Computed values

Formula  Symmetry  System  Theory  Remark  Result  experiment
Ca2Hf3O8  C2/m, no. 12  -  hybrid DFT (HSE06)  -  net spin moment 0.00 μB/atom  -
GdFe2  Fd-3m, no. 227  -  DFT-PBEsol  -  B_0 121 GPa  bulk modulus 104 GPa (powder, energy-dispersive XRD in diamond anvil cell)
Ag2ZrTeO6(02-21) surface  R-3, no. 148  -  DFT (r2SCAN)  may be polar  specific surface energy 1.22 J/m²  -
zircon gadolinium vanadate(100) surface  -  -  DFT (r2SCAN)  -  specific surface energy 0.62 J/m²  -
MgBe2H6  Ibam, no. 72  -  hybrid DFT (HSE06)  -  calculated bandgap 6.16 eV  -
BaCo5As3(001) surface  Cmcm, no. 63  -  DFT (r2SCAN)  -  work function 2.34 eV  -
Na2SiTeO6  R3, no. 146  -  DFT (r2SCAN)  -  shear modulus 56 GPa; modulus of elasticity 143 GPa  -
Zr3HgO  Cmcm  -  DFT (r2SCAN)  -  calculated bandgap 0.00 eV  -
Ti6Pd7Al16(100) surface  Fm-3m, no. 225  -  DFT (r2SCAN)  -  work function 4.48 eV  -
TiV2C2(001) surface  Immm, no. 71  -  DFT (r2SCAN)  -  work function 2.64 eV  -
Ag3AuS2  R-3m  -  r2SCAN+rVV10  -  cell volume per atom 24.9 Å³/atom  Ag3AuS2 (P4132): volume 19.13 Å³/atom (diffraction)
Ca5B2  C2/c, no. 15  spin polarisation off  DFT (r2SCAN)  -  D_calc 1.99 g/cm³; cohesive energy of the solid 2.99 eV per atom; DOS at the Fermi level 0.358 per eV per atom  -